* Ni3SbSn2 (P6/mmm): HSE06 near-Fermi-level density of states (DOS, window half-width ≈ 0.2 eV) 0.470 states/eV per atom
* Sn3Pb3S2Se4 (C2), under biaxial strain of +1% in the (010) plane: PET-OMat-S (machine-learned potential) E_strain 1.368 meV per atom, mean in-plane stress (negative in compression) 0.780 GPa
* HfTaCSb (P-6m2): r2SCAN ρph(300 K) in the ab plane 21.27 uOhm cm, c-axis electron-phonon resistivity at 300 K 33.59 uOhm cm, electron-phonon coupling strength λ 0.371, electronic mean free path at T = 300 K 8.091 nm
* TiGaSi (Cmcm), at 6 GPa: HISS V/N 14.0 Å3/atom
* BiInSb2S6 (Cm), at 8 gigapascals: RS-DDH+SOC calculated VBM–CBM gap 0.60 eV
* silver gallium oxide (AgGaO2) (I-42d): HSE06 calculated smallest valence-to-conduction band gap at the same k-point 1.752 eV [expt.: AgGaO2 (Pna21): band gap = 2.19 eV (powder)]
* cesium potassium rhodium chloride (Cs2KRhCl6) (Fm-3m): PBEsol second-order elastic constant C44 6.10 GPa, νH 0.294, aggregate compressional wave velocity VP 3.163 km/s, transverse sound velocity vt of the polycrystalline aggregate 1.707 km/s, Debye temperature from elastic constants 184.5 K
* CdCN2 (R-3m): PET-OMAD-S (machine-learned potential) V/N 13.1 Å3/atom [expt.: volume = 13.10 Å³/atom (diffraction)]
* zirconium zinc silicide (Zr2ZnSi) (P4/mmm): PBEsol (ρλ)_c 21.06 10⁻¹⁶ Ω m²
* Pd-Cu-Sn compound Pd2CuSn2 (P-3m1), at the lattice parameters of Pd2AgSn2: r2SCAN min. optical phonon freq. at Γ (imag. as negative) 63.70 cm-1
* gadolinium tin nitride (GdSnN) (P4/nmm), at 1 gigapascals: HSEsol V/N 21.5 Å3/atom
* Ga4Al3PAs6 (R3m): r2SCAN min. optical phonon freq. at Γ (imag. as negative) 38.93 cm-1
* MgCd5Se2Te4 (P3m1): PBEsol+D3 calculated smallest valence-to-conduction band gap at the same k-point 0.389 eV
* Ag-In compound Ag2In (Cm): HSE06 calculated VBM–CBM gap 0.00 eV
* ilmenite-type MgTiO3, uniaxial strain ε = -4.5% along [0001]: PBEsol (remark: without LO-TO splitting) top zone-centre optical mode 709 cm-1 [expt.: unstrained MgTiO3 (R-3): highest zone-centre phonon = 714 cm⁻¹ (powder, 293 K, Raman spectroscopy)]
* Ta-Nb-Ir compound Ta3Nb3Ir2 (R32): LDA (remark: doubtful: it includes the strain energy of another functional's geometry) formation energy from the elements -0.44 eV per atom